Calculated properties

We ran PBEsol on cubic LaCeMn$_{2}$Al$_{6}$ in Fm$\bar{3}$m and found that its Poisson's ratio (Hill average) is 0.235, its longitudinal speed of sound in a polycrystal is 6.093 km/s, its transverse speed of sound in a polycrystal is 3.587 km/s and its elastic Debye temperature is 443.4 K.
When cubic Cs$_{2}$TeBr$_{6}$ in Fm$\bar{3}$m (on the lattice of Cs2TeI6) is calculated with PBEsol, the Poisson's ratio (Hill average) is 0.179, the longitudinal speed of sound in a polycrystal is 1.133 km/s, the transverse speed of sound in a polycrystal is 0.708 km/s and the elastic Debye temperature is 66.24 K.
When TiWMoCo in Imm2 (on the lattice of TiNbMoCo) is calculated with PBEsol, the Poisson's ratio (Hill average) is 0.343, the longitudinal speed of sound in a polycrystal is 5.041 km/s, the transverse speed of sound in a polycrystal is 2.464 km/s and the elastic Debye temperature is 336.7 K.
When cubic CaInCl$_{6}$ in Fm$\bar{3}$m is calculated with PBEsol, the Poisson's ratio (Hill average) is 0.373.
We ran optPBE-vdW on cubic ZrRuFeSi in F$\bar{4}$3m and found that its Poisson's ratio (Hill average) is 0.305, its longitudinal speed of sound in a polycrystal is 6.341 km/s, its transverse speed of sound in a polycrystal is 3.360 km/s and its elastic Debye temperature is 461.1 K.
We ran r2SCAN on cubic Si$_{3}$Bi$_{4}$ in P$\bar{4}$3m and found that its Poisson's ratio (Hill average) is 0.292, its longitudinal speed of sound in a polycrystal is 3.162 km/s, its transverse speed of sound in a polycrystal is 1.713 km/s and its elastic Debye temperature is 180.5 K.
We ran PBEsol on cubic Ba$_{2}$ZnWO$_{6}$ in Fm$\bar{3}$m and found that its Poisson's ratio (Hill average) is 0.309, its longitudinal speed of sound in a polycrystal is 5.398 km/s, its transverse speed of sound in a polycrystal is 2.837 km/s and its elastic Debye temperature is 399.3 K.
When cubic NiZnC$_{6}$N$_{6}$ in Fm$\bar{3}$m is calculated with PBEsol, the Poisson's ratio (Hill average) is 0.393, the longitudinal speed of sound in a polycrystal is 6.595 km/s, the transverse speed of sound in a polycrystal is 2.772 km/s and the elastic Debye temperature is 348.5 K.
We ran HSE06 on cubic ScOs$_{2}$ in Fd$\bar{3}$m and found that its Poisson's ratio (Hill average) is 0.453.
When TiNiSn (F-43m) is measured, the Poisson's ratio is 0.271 (half-Heusler, polycrystal, hot-pressed) and the Debye temperature is 417 K (calorimetric, low-temperature specific heat). When half-Heusler TiNiSn is calculated with BLYP, the Poisson's ratio (Hill average) is 0.273, the longitudinal speed of sound in a polycrystal is 5.545 km/s, the transverse speed of sound in a polycrystal is 3.096 km/s and the elastic Debye temperature is 389.6 K.
When cubic HfNi$_{4}$Hg in F$\bar{4}$3m is calculated with r2SCAN, the Poisson's ratio (Hill average) is 0.312, the longitudinal speed of sound in a polycrystal is 4.854 km/s, the transverse speed of sound in a polycrystal is 2.536 km/s and the elastic Debye temperature is 357.6 K.
We ran r2SCAN on cubic ScCu$_{4}$Cd in F$\bar{4}$3m and found that its Poisson's ratio (Hill average) is 0.292, its longitudinal speed of sound in a polycrystal is 5.070 km/s, its transverse speed of sound in a polycrystal is 2.746 km/s and its elastic Debye temperature is 376.3 K.
Experiment gives KCl (Fm-3m) a Poisson's ratio of 0.29 (rocksalt), a longitudinal speed of sound of 3.88 km/s (298 K), a transverse speed of sound of 2.183 km/s (rock salt, single crystal, 297 K, Hill average of single-crystal elastic constants, resonance) and a Debye temperature of 230 K (approximate). We ran WC on KCl and found that its Poisson's ratio (Hill average) is 0.264, its longitudinal speed of sound in a polycrystal is 3.861 km/s, its transverse speed of sound in a polycrystal is 2.185 km/s and its elastic Debye temperature is 231.0 K.
We ran B1WC on cubic BeTiIrAl in F$\bar{4}$3m and found that its Poisson's ratio (Hill average) is 0.315, its longitudinal speed of sound in a polycrystal is 5.957 km/s, its transverse speed of sound in a polycrystal is 3.093 km/s and its elastic Debye temperature is 438.2 K.
We ran HSE06 on MgSnF6 in R-3 (remark: doubtful: two programs disagree under PBEsol) and found that its Poisson's ratio (Hill average) is -0.034.
We ran LDA on WIrCu4 in F-43m and found that its Poisson's ratio (Hill average) is 0.314, its longitudinal speed of sound in a polycrystal is 5.506 km/s, its transverse speed of sound in a polycrystal is 2.866 km/s and its elastic Debye temperature is 419.0 K.
When cubic MoMg$_{6}$ in Fm$\bar{3}$m is calculated with PBEsol, the Poisson's ratio (Hill average) is 0.303, the longitudinal speed of sound in a polycrystal is 5.640 km/s, the transverse speed of sound in a polycrystal is 3.000 km/s and the elastic Debye temperature is 357.6 K.
When cubic Ba$_{4}$Pd in Pm$\bar{3}$m (on the lattice of Ba4Ni) is calculated with LDA, the Poisson's ratio (Hill average) is 0.345, the longitudinal speed of sound in a polycrystal is 2.911 km/s, the transverse speed of sound in a polycrystal is 1.415 km/s and the elastic Debye temperature is 137.8 K.
In the lab, CaSiO3 (wollastonite, P-1) shows a longitudinal speed of sound of 7.48 km/s, a transverse speed of sound of 4.26 km/s and a Debye temperature of 594 K (from elastic constants). We ran HSE06 on davemaoite (CaSiO$_{3}$) in Pm$\bar{3}$m and found that its Poisson's ratio (Hill average) is 0.217, its longitudinal speed of sound in a polycrystal is 10.52 km/s, its transverse speed of sound in a polycrystal is 6.322 km/s and its elastic Debye temperature is 998.0 K.
Experiment gives NbN (Fm-3m) a Poisson's ratio of 0.26 (sound velocity) and a Debye temperature of 363 K (calorimetric, heat capacity). Experiment gives NbN (hexagonal epsilon-NbN, P63/mmc) a longitudinal speed of sound of 8.77 km/s (ceramic, 300 K, ultrasonic interferometry) and a transverse speed of sound of 4.91 km/s (ceramic, 300 K, ultrasonic interferometry). We ran PBEsol on cubic NbN in Fm$\bar{3}$m and found that its Poisson's ratio (Hill average) is 0.321, its longitudinal speed of sound in a polycrystal is 7.830 km/s, its transverse speed of sound in a polycrystal is 4.022 km/s and its elastic Debye temperature is 612.7 K.
We ran PBEsol on BaSrAgSb in F-43m and found that its Poisson's ratio (Hill average) is 0.250, its longitudinal speed of sound in a polycrystal is 3.294 km/s, its transverse speed of sound in a polycrystal is 1.903 km/s and its elastic Debye temperature is 197.9 K.
We ran HISS on cubic Mo$_{7}$Ru in Im$\bar{3}$m (on the lattice of V7Ru) and found that its Poisson's ratio (Hill average) is 0.328, its longitudinal speed of sound in a polycrystal is 8.240 km/s, its transverse speed of sound in a polycrystal is 4.171 km/s and its elastic Debye temperature is 594.9 K.
When cubic KHgCl$_{3}$ in Pm$\bar{3}$m is calculated with PBEsol, the Poisson's ratio (Hill average) is 0.373, the longitudinal speed of sound in a polycrystal is 3.422 km/s, the transverse speed of sound in a polycrystal is 1.542 km/s and the elastic Debye temperature is 169.5 K.
When NbIrSi in F-43m is calculated with HSE06, the Poisson's ratio (Hill average) is 0.309, the longitudinal speed of sound in a polycrystal is 5.945 km/s, the transverse speed of sound in a polycrystal is 3.123 km/s and the elastic Debye temperature is 403.9 K.
Measurements on LaCu5 (Haucke compound, P6/mmm) find a Debye temperature of 258.9 K (polycrystal, calorimetric, low-temperature calorimetry). We ran r2SCAN on cubic LaCu$_{5}$ in F$\bar{4}$3m and found that its Poisson's ratio (Hill average) is 0.385, its longitudinal speed of sound in a polycrystal is 4.140 km/s, its transverse speed of sound in a polycrystal is 1.793 km/s and its elastic Debye temperature is 243.6 K.